DFT-r2SCAN run on Ba2NiScAsO3 (P4/nmm) finished: formation energy per atom = -2.6 eV per atom
r²SCAN+rVV10 run on Sn15IrTe16 (Im-3m) finished: bulk elastic modulus = 47 GPa
r²SCAN+rVV10 run on InAsSe (Pnma) finished: minimum site-exchange energy of two unlike atoms = 2.13 eV
the study of a defect (r²SCAN, against HSE06's band edges, with one trapped carrier's self-interaction removed) run on Bi14WO24 (P1), Ti on Bi's site finished: defect formation energy for a midgap Fermi level, minimized over the allowed atomic chemical potentials = 0.67 eV
a learned potential, on slabs that it relaxed and DFT didn't run on scheelite-type CaZnF4 finished: mean surface energy γ of the equilibrium morphology (slabs relaxed by ML force field, not by DFT) = 0.69 J m⁻², area fraction of the dominant facet family in the Wulff shape (MLIP-relaxed slabs, no DFT relaxation) = 30 %, flatness of the Wulff construction from slabs optimized with a machine-learned interatomic potential and not with DFT = 1.12, elongation of the equilibrium crystal shape from slabs relaxed with a machine-learned potential rather than DFT = 1, ECS sphericity from MLFF-relaxed slabs without DFT relaxation = 0.955
HSE06, as a correction to r²SCAN+rVV10 run on LiLuS2 (0001) (R-3m), against: Si finished: ionisation energy calculated with HSE06 = 4.98 eV, HSE06 electron affinity = 2.06 eV
DFT-r2SCAN run on Ag2HgSiTe3Se (010) (Cm) (remark: on (010), next to Ag and Te) finished: activation barrier Ea for dissociative adsorption of H2(g) calculated with the r2SCAN functional = 1.027 eV, E_ads(dissociated H2, adjacent fragments, r2SCAN) = 0.61 eV, H2 dissociation TS energy (r2SCAN) = 1.03 eV
r²SCAN+U run on Ba24Mn7TaO40 (I-4m2) (remark: the magnetic order is undecided) finished: maximum local magnetic moment = 2.80 μB, μ0M = 0.04 T, absolute spin polarisation at the Fermi level = 100 %, min(E_non-FM) − EFM = -2 meV per magnetic atom
DFT-HSE06 run on AgIn5S8 (F-43m) finished: calculated smallest direct band-gap energy Eg,dir = 1.01 eV, bandgap calculated with spin–orbit coupling (SOC) = 0.94 eV [experimental value: AgIn5S8 (Fd-3m): band gap 1.8 eV (300 K)]
r²SCANh run on Sc15W16MoN48 (P1) finished: density = 7.90 g/cm^3, formation energy with respect to competing phases = 73 meV atom⁻¹
band alignment (HSE06, as a correction to r²SCAN+rVV10) run on molybdomenite (PbSeO3), (001) slab finished: lowest carrier injection barrier from CdTe calculated with the HSE06 hybrid functional = 0.34 eV, Ev(CdTe) − Ev (HSE06, lowest-energy facet) = 0.34 eV, ΔEc relative to CdTe (HSE06, most stable surface) = 2.12 eV
the study of a defect (r²SCAN, against HSE06's band edges) run on SnGe2Si (I-42d), interstitial As finished: defect formation energy for a midgap Fermi level, minimized over the allowed atomic chemical potentials = 3.28 eV, interstitial formation energy at mid-gap (elemental reference) = 3.03 eV
DFT-r2SCAN run on Nb14S5 (Pnma) finished: magnetic moment per atom = 0.0 μB per atom
r²SCAN+rVV10 run on TeSe4 (110) (Cc) finished: surface energy γ = 0.2 J m⁻²
DFT-HSE06 run on NiNb2O6 (P4_2/mnm) finished: volume per atom = 11 Å³/atom [experimental value: NiNb2O6 (Pbcn): volume 11.16 Å³/atom (diffraction)]
the study of a defect (r²SCAN, against HSE06's band edges) run on ScAl3N4 (Amm2), Ni_{Al} finished: defect formation energy for a midgap Fermi level, minimized over the allowed atomic chemical potentials = 2.55 eV
HSE06+D3 run on ZnIn2SnAs4 (I-42m) finished: formation energy per atom = -0.2 eV per atom
RPBE run on La2O (0001) (R-3m) finished: DFT-RPBE adsorption energy E_ads of N = -2.00 eV
DFT-r2SCAN run on W2Al3Ge (P1), (-112) surface finished: surface energy γ = 1.9 J m⁻²
r²SCAN+rVV10 run on Ag2SiSeS2 (Imm2) finished: density = 4.83 g/cm^3, formation energy with respect to competing phases = 60 meV atom⁻¹, E_coh per atom = 3.71 eV per atom
DFT-r2SCAN run on MgZn4O5 (Cmc2_1) finished: volume per atom = 12 Å³/atom
r²SCAN+rVV10 run on GaSnSb (P-3m1) finished: bulk elastic modulus = 49 GPa
r²SCAN+rVV10 run on PbSn2As2 (01-18) (R-3m) finished: WF = 4.0 eV
DFT-r2SCAN run on MgNiGa4 (Cmcm) finished: volume per atom = 16 Å³/atom
DFT-r2SCAN run on Sn16TeS31 (R3m) finished: high-frequency dielectric constant ε∞ (r2SCAN) = 6.54
r²SCAN+rVV10 run on RbNdTe2 (R-3m) (remark: 4f moments left out) finished: magnetic moment per atom = 0.0 μB per atom
r²SCAN+U run on Sr4Ni3O9 (P321) finished: density = 5.55 g/cm^3, formation energy with respect to competing phases = -5 meV atom⁻¹
a hydrogen-like model (on r²SCAN's band mass) run on Ca3Si2P4 (P2_1/c), K_{Ca} (remark: a hydrogen-like estimate) finished: deepest defect level measured from the nearest band edge = 0.05 eV, dopant acceptor level above the VBM = 0.05 eV
DFT-HSE06 run on GaAlN2 (Pna2_1) finished: calculated smallest direct band-gap energy Eg,dir = 4.40 eV, bandgap calculated with spin–orbit coupling (SOC) = 4.40 eV
DD-r²SCANH with spin-orbit coupling run on BiTaO4 (Pnna) finished: difference between the lowest direct and fundamental band gaps (E_dir − Eg) in DD-r2SCANH = 0.00 eV
DFT-r2SCAN run on Ac3Pt8In (R3m) finished: formation energy per atom = -1.0 eV per atom
DFT-r2SCAN run on ZnRuO4 (P2/c), interstitial Fe finished: relaxation volume of one Fe interstitial = 12.8 Å³, change in total magnetization of the cell upon insertion of one Fe atom = 2.02 μB